First-principles data

PBEsol predicts that a (010) slab of Au<sub>5</sub>Cu (film thickness ca. 8 Å, Miller–Bravais indices {11-20} in the hexagonal parent, Ag substitution at the outermost Au positions) has a WF of 4.39 eV.
HSE06 predicts that the (11-20) CaCu<sub>2</sub>Si surface [R-3m, #166] (d<sub>slab</sub> = 4.1 Å) (remark: doubtful) has a calculated minimum direct energy gap of 0.447 eV.
rev-vdW-DF2 gives a neutral Nb-on-Ti antisite (site 3 of 3) in NbTi3O8 [Pmm2] (24-atom cell) an electronic density of states near the Fermi level (within about 0.4 eV) of 0.527 states/eV per atom.
r²SCAN+SOC predicts that a neutral Ge vacancy in Sr2Rh5Ge4 [Fmmm] (33-atom cell, from the pure elements) (remark: doubtful: it includes the strain energy of another functional's geometry) has a defect formation enthalpy ΔH<sub>f</sub> of 2.49 eV.
GAM gives the (10-10) Sc<sub>3</sub>RuPt<sub>2</sub> surface [P-3m1, #164] (d<sub>slab</sub> = 11.8 Å) (remark: doubtful) an electronic density of states near the Fermi level (within about 0.2 eV) of 0.567 states/eV per atom.
r2SCAN predicts that the (101) PtSi surface [I4/mcm, #140] (d<sub>slab</sub> = 8.0 Å) has an electronic density of states near the Fermi level (within about 0.2 eV) of 0.444 states/eV per atom.
rigid-ion Morse (force field) predicts that the (101) Ca<sub>3</sub>Al<sub>2</sub>O<sub>6</sub> surface [I4/mmm, #139] (d<sub>slab</sub> = 7.2 Å) has a surface energy σ of 1.16 J m⁻².
PBEsol predicts that the (100) Ga<sub>5</sub>As<sub>4</sub>Sb surface [I-4, #82] (d<sub>slab</sub> = 18.2 Å) has an IP of 4.75 eV.
rev-vdW-DF2 gives BaSrIrBiO<sub>6</sub> [P1, #1] a magnetic moment of 0.17 μB/atom.
PBEsol predicts that the (10-10) VCu<sub>2</sub> surface [P6/mmm, #191] (d<sub>slab</sub> = 7.2 Å) has an electronic density of states near the Fermi level (within about 0.2 eV) of 0.970 states/eV per atom.
r2SCAN gives the (10-10) BaRh<sub>2</sub>In surface [P6<sub>3</sub>/mmc, #194] (d<sub>slab</sub> = 12.0 Å) an average nearest-neighbor distance ⟨d<sub>NN</sub>⟩ of 2.675 Å, a film thickness t from the outermost nuclear positions of 11.00 Å and a separation of the closest pair of atoms of 2.583 Å.
LDA gives a neutral As vacancy (site 1 of 2) in In6P2As3Sb [P2/m] (24-atom cell) an electronic density of states near the Fermi level (within about 0.4 eV) of 0.423 states/eV per atom.
r²SCAN+rVV10+SOC predicts that Pt<sub>5</sub>CdSi [P4/mmm, #123] has a V/N of 15.6 A^3/atom.
vdW-DF-C09 gives the (010) YBiO<sub>4</sub> surface [C2/c, #15] (d<sub>slab</sub> = 5.5 Å) a conduction band minimum below the vacuum level of 5.40 eV.
MS-PBEl gives the (100) Pd<sub>2</sub>SeS<sub>3</sub> surface [P2<sub>1</sub>, #4] (d<sub>slab</sub> = 11.5 Å) a conduction band minimum below the vacuum level of 4.41 eV.
PBEsol gives the (110) surface of Ta3MoSi2 [Fmm2] (8.7 Å film) a WF of 4.13 eV.
r2SCAN predicts that Al substituting for Zn in Sc3ZnN2 [P63/mmc] (1 in 8) has a ΔE<sub>sub</sub> of -0.45 eV.
PBEsol+SOC gives the (110) surface of IrCo4 [I4/m] (7.9 Å film) (remark: doubtful: it includes the strain energy of another functional's geometry) a surface energy σ of 2.93 J m⁻².
PBEsol gives P at the N position in antiferroelectric NaCN (1 out of 16) (remark: doubtful: the cell isn't fully relaxed) a ΔE<sub>sub</sub> of 3.05 eV.
r²SCAN0 gives Li<sub>4</sub>BaBiSb [P2/m, #10] a calculated VBM–CBM gap of 1.75 eV.
r2SCAN predicts that IrPtTe<sub>6</sub> [R-3, #148] has a cell length a of 6.607 Å and a lattice parameter c of 16.29 Å.
HISS+SOC gives ScNbFeSi<sub>2</sub> [C2/m, #12] a calculated VBM–CBM gap of 0.00 eV.
r2SCAN gives the (010) surface of Nb5V [C2/m] (13.6 Å film) a WF of 4.61 eV.
HSE06 gives Sb at the Ta position in M'-YTaO<sub>4</sub> [P2/c, #13] (1 out of 4) a calculated widest band gap in the vicinity of the Fermi level of 5.688 eV and a calculated energy gap between occupied and unoccupied states of 5.688 eV. When YTaO4 (P2/c) is measured, the optical gap is 5.1 eV (at an unstated temperature, from absorption and luminescence, on a powder).
HSE06 predicts that the (0001) SnTe<sub>2</sub> surface [P-3m1, #164] (d<sub>slab</sub> = 22.8 Å) has a WF of 5.12 eV.
r2SCAN gives Cd2Zn4SSe5 [Cm] an electron effective mass of 0.12 m0.
HSE06+D3(BJ) predicts that TaSnSe<sub>4</sub> [C2/m, #12] has an electronic density of states near the Fermi level (within about 0.4 eV) of 0.257 states/eV per atom.
PBEsol predicts that a neutral Cu vacancy in PdNiCu [I4mm] (27-atom cell, from the pure elements) has a defect formation enthalpy ΔH<sub>f</sub> of 1.63 eV.
r²SCAN+D3(BJ) gives Ge at the vanadium position in zircon LuVO<sub>4</sub> (1 out of 6) a total spin moment per cell of 1 μB and a highest spin moment of any atom of 0.169 μB.
revTPSS gives Hg substituting for Al (site 4 of 6) in ScAl3N4 [P3m1] (1 in 18) a total spin moment per cell of 0.964 μB and a highest spin moment of any atom of 0.186 μB.
HSE06 predicts that Ga at the Al position (next to 6 Al, 1 Pt and 7 Rh) in Rh<sub>5</sub>PtAl<sub>6</sub> [C2/m, #12] (1 out of 18) (remark: doubtful: it includes the strain energy of another functional's geometry) has a ΔE<sub>sub</sub> of 0.84 eV.
PBEsol predicts that ScWCr<sub>4</sub> [F-43m, #216] has an electronic density of states near the Fermi level (within about 0.4 eV) of 0.746 states/eV per atom.